| crystal | space group | theory | remark | theoretical VBM–CBM gap [eV] | experiment |
|---|---|---|---|---|---|
| CsAu$_{2}$Ge$_{2}$ | Cmcm | PBE | - | 0.00 | - |
| BaMnO$_{3}$ | P4mm | r2SCAN+U | - | 0.00 | - |
| Zn2P2SeS5 | P-1 | HSE06+D3 | - | 3.10 | - |
| ThNCl | P4/nmm | r2SCAN | - | 2.82 | band gap = 3.79 eV (UV-vis diffuse reflectance) |
| CsErZnSe$_{3}$ | Cmcm | HSE06 | 4f levels left out | 3.05 | optical gap = 2.56 eV (for the face normal to the 10.9 Å axis, at an unstated temperature, by optical absorption, on a single crystal) |
| kieserite (MgSO$_{4}$·H$_{2}$O) | - | DD-r2SCANH | - | 10.47 | - |
| BiICl$_{2}$ | C2/m | HSE06 | - | 3.27 | - |
| Sr3Sb2O3 | P63 | HSE06 | - | 2.28 | - |
| Ca$_{2}$NdMg$_{4}$Ge$_{4}$ | Immm | r2SCAN | 4f levels left out | 0.00 | - |
| Mg3H | P63/m | r2SCAN | - | 0.00 | - |
| HfNAt | Pmmn | HSE06 | - | 1.95 | - |
| Cs$_{2}$Nb$_{2}$B$_{2}$O$_{9}$ | Cm | HSE06 | - | 4.53 | - |
| Ag2HgBr4 | Fd-3m | r2SCAN+rVV10 | - | 0.81 | - |
| rock-salt BaS | Fm$\bar{3}$m | evGW0 | - | 3.97 | optical gap = 3.88 eV (at an unstated temperature) |
| HoPtSn | P$\bar{6}$2m | r2SCAN | 4f levels left out | 0.00 | - |
| ScAlO$_{3}$ | P6$_{3}$/mmc | DD-r2SCANH | - | 7.26 | - |